Computed values

With MACE-MPA-0 (machine-learned potential), we obtain for HfSiO4 (hafnium orthosilicate) (Cmmm, orthorhombic) (+1.2% biaxial strain in the (010) plane) a volume of 10 Å³ per atom. Experiment gives unstrained HfSiO4 (I41/amd) a volume of 10.73 Å³/atom (diffraction). Calculations on Sn4GeSiC2 (Pm, monoclinic) (at 2 GPa) with GGA-PBEsol yield a volume of 21 Å³ per atom.